Simulation summary

When SrHOI in P63mc (at 6 GPa) is calculated with DFT (PBEsol), the volume is 19.2 Å³/atom.

When orthorhombic NbW3C2N2 in Pmm2, #25 is calculated with HSE06 hybrid DFT, the density of states within about 0.2 eV of the Fermi level is 0.223 states/eV per atom.

When LiNbO3-type TiZnO3 (-1.5% uniaxial strain along [0001]) is calculated with r2SCAN meta-GGA, the static dielectric constant is 35.3. Experiment gives unstrained TiZnO3 (R-3) a static permittivity of 21 (ceramic, microwave frequency).

We ran DFT (PBEsol) on tetragonal Hg6S3Se2Te in P-4m2, #115 and found that its formation energy is -0.18 eV/atom.

When K2ScH5 in P4/mmm is calculated with DFT (PBEsol), the hole mass (harmonic mean over directions) is 2.595 m_e, the shear modulus (Hill average) is 9.02 GPa, the Young's modulus (Hill average) is 22.59 GPa, the elastic constant C11 is 29.35 GPa and the elastic constant C12 is 2.29 GPa.

When monoclinic NbTaBaO6 in Cm, #8 (+0.75% uniaxial strain along [001]) is calculated with HSE06 hybrid DFT, the calculated smallest direct gap is 5.306 eV.

When P2S3 in Pnma is calculated with rev-vdW-DF2, the hole mass (harmonic mean over directions) is 0.610 m_e.

When monoclinic Cd3MgSeSTe2 in Pm, #6 is calculated with DFT-LDA, the calculated band gap is 0.67 eV.

When trigonal InBaSiH in P3m1, #156 is calculated with PET-OMAD-S (machine-learned potential), the elastic constant C44 is 36.38 GPa, the Poisson's ratio (Hill average) is 0.215, the longitudinal speed of sound in a polycrystal is 4.142 km/s, the transverse speed of sound in a polycrystal is 2.497 km/s and the elastic Debye temperature is 291.2 K.

When trigonal HgCd3STe3 in P3m1, #156 (-1.5% uniaxial strain along [11-20]) is calculated with HSE06 hybrid DFT, the calculated band gap is 0.31 eV.

We ran rVV10 on monoclinic AuAsTe in Cm, #8 and found that its density of states within about 0.2 eV of the Fermi level is 0.364 states/eV per atom.

When rhombohedral BiTaLi2O6 in R3, #146 is calculated with MS1, the mean electron effective mass is 0.72 m_e.

We ran DFT (PBEsol) on HfRuIrAl in F-43m and found that its longitudinal speed of sound in a polycrystal is 5.356 km/s, its transverse speed of sound in a polycrystal is 2.987 km/s and its elastic Debye temperature is 400.6 K.

We ran HSE06 hybrid DFT on tetragonal PtNaPS4 in I4/mcm, #140 (at 1 GPa) and found that its calculated band gap is 2.52 eV.

We ran WC on CsCl-type AlTi and found that its density of states within about 0.2 eV of the Fermi level is 1.190 states/eV per atom and its mean Fermi velocity is 2.677 10⁵ m/s.

When rhombohedral SnGe in R-3m, #166 (at 1 GPa) is calculated with HSE06 hybrid DFT, the density of states within about 0.2 eV of the Fermi level is 0.103 states/eV per atom.

We ran TASK on chalcopyrite InAgS2 in I-42d, #122 and found that its calculated band gap is 1.61 eV. Experimentally, it has a band gap of 1.87 eV (300 K).

When tetragonal AlAg2BS4 in I-4, #82 is calculated with optB88-vdW, the calculated band gap is 2.07 eV.

We ran PET-MAD-S 1.6 (machine-learned potential) on Hf3Ti3MoW2Cu3 in Imm2 and found that its transverse speed of sound in a polycrystal is 2.182 km/s and its elastic Debye temperature is 288.2 K.

We ran DFT (PBEsol) on orthorhombic CdSiPBi in I2_12_12_1, #24 and found that its volume is 26.2 Å³/atom.

When CoNiCuSn2 in P3m1 is calculated with DFT (PBEsol), the volume is 15.4 Å³/atom.

We ran DFT (PBEsol) on Rb2Ca2PAs in P4mm and found that its static dielectric constant is 13.0.

When RhPd in R-3m is calculated with HISS, the calculated band gap is 0.00 eV.

We ran r2SCAN+D3(BJ) on orthorhombic SnCa3F2 in Cmcm, #63 (remark: doubtful) and found that its mean electron effective mass is 0.66 m_e.